DFT results

## MgBr2 (P-3m1)
PBE results
volume: 32 Å³ per atom

## CCoTS (Cu$_{2}$CoSnS$_{4}$) (#121)
r2SCAN+rVV10 results
remark: without LO-TO splitting
top optical phonon: 350 cm⁻¹

## PdSe (P42/mbc)
HSE06+D3 results
lattice constant a: 11.482 Å
lattice constant c: 6.944 Å
experiment: a = 11.565, c = 6.998 Å

## D024 TiPd$_{3}$
vdW-DF-cx results
energy of formation: -0.7 eV per atom
experiment: formation enthalpy -260 kJ/mol, or -0.6737 eV/atom (powder, direct synthesis calorimetry)

## perovskite YTiO$_{3}$ (#62)
HSE06 results
net moment: 0.2 μB per atom
experiment: saturation moment per atom 0.166 μB (single crystal)

## TlAsS$_{2}$ (#14)
revPBE results
remark: it relaxed far from the starting structure
calculated least direct gap: 1.96 eV
experiment: band gap 2.25 eV (lorandite, single crystal, polarized optical spectroscopy)

## B2 cesium bromide
optB88-vdW results
remark: without LO-TO splitting
top optical phonon: 76 cm⁻¹
experiment: highest zone-centre phonon 76.39 cm⁻¹ (measured phonon dispersion)

## NaCl-type strontia, at the r²SCAN equilibrium geometry
r2SCANh results
calculated band gap: 4.6 eV
experiment: band gap 5.8 eV